Simulation summary

Task: estimate the r2SCAN meta-GGA result for MnCoAl2 (P4/mmm).
Answer: V/N 12 Å3/atom

Q: What does r2SCAN meta-GGA give for Na4WSe4S (P-1)?
A: The V/N is 27 Å3/atom.

Q: What does r2SCAN meta-GGA give for La4Mo6O19 (I23)?
A: The V/N is 13 Å3/atom.

Task: estimate the r2SCAN meta-GGA result for Y3CuO5 (P2_1/m).
Answer: V/N 14 Å3/atom

Task: estimate the r2SCAN meta-GGA result for CsLiSn2 (Fd-3m).
Answer: V/N 38 Å3/atom

Task: estimate the r2SCAN meta-GGA result for Ag3VO4 (Pnma).
Answer: V/N 15 Å3/atom
Experimentally, Ag3VO4 (C2/c) has a volume of 14.58 Å³/atom (100 K, diffraction).

Q: What does HSE06 hybrid DFT give for La2CuTiO6 (C2/c)?
A: The V/N is 13 Å3/atom.

Task: estimate the r²SCAN+rVV10 result for Ag2CoGe2Te5 (Pca21).
Answer: V/N 25 Å3/atom

Q: What does r²SCAN+rVV10 give for Zn2In2Se5 (C2)?
A: The V/N is 26 Å3/atom.

Q: What does r²SCAN+rVV10 give for Ta2WO7 (C2/m)?
A: The V/N is 13 Å3/atom.

Task: estimate the r²SCAN+rVV10 result for Ta3Te5 (C2/m).
Answer: V/N 26 Å3/atom

Task: estimate the r²SCAN+rVV10 result for GeSe3 (C222_1).
Answer: V/N 29 Å3/atom